Calculations on In₂AlN₃ (indium aluminum nitride) (space group P3̄m1, No. 164) (at 8 GPa) with GW (G₀W₀@PBE) yield a theoretical smallest direct gap of 1.962 eV.

Calculations on Mg2Cd2Se3Te (space group Cm) (-1.2% biaxial strain in the (001) plane) with HSE06@PBE yield a theoretical smallest direct gap of 1.706 eV.

With r²SCAN, we obtain for Zn₃PbTe₄ (zinc lead telluride) (space group P6₃mc, No. 186) a theoretical smallest direct gap of 1.461 eV.

With optB86b-vdW, we obtain for Pb₄HfO₆ (lead hafnium oxide) (space group R3̄c, No. 167) a theoretical smallest direct gap of 1.727 eV.

With HSE06, we obtain for ScCuSi₂O₆ (space group C2/c, No. 15) a theoretical smallest direct gap of 4.590 eV.

Calculations on Cd3F2Br2Cl2 (space group Fmmm) (+2% uniaxial strain along [010], other dimensions held) with HSE06@PBE yield a theoretical smallest direct gap of 3.440 eV.

Calculations on SnZnS₂ (tin zinc sulfide) (space group R3̄m, No. 166) (+3% uniaxial strain along [0001]) with HSE06 yield a theoretical smallest direct gap of 1.885 eV.

Experimentally, WSe2 (P63/mmc) has a smallest direct gap of 1.69 eV (as the energy of the A exciton, extrapolated to 0 K, by reflectance contrast spectroscopy, on a flake 20 nm thick). Calculations on 2H-tungsten(IV) selenide (space group P6₃/mmc, No. 194) (at 2 GPa) with PBEsol0 yield a theoretical smallest direct gap of 2.934 eV.

With r²SCAN, we obtain for BiTaSe₄ (bismuth tantalum selenide) (space group I4₁/amd, No. 141) a theoretical smallest direct gap of 2.836 eV.

With HSEsol, we obtain for the K-Ca-Bi compound KCaBi (space group P4/nmm, No. 129) a theoretical smallest direct gap of 1.617 eV.

With rev-vdW-DF2, we obtain for Sc₂Se₂Te (space group R3m, No. 160) a theoretical smallest direct gap of 1.006 eV.

With LDA, we obtain for an atomically thin sheet of Sb₂Se₂Te a theoretical smallest direct gap of 0.930 eV.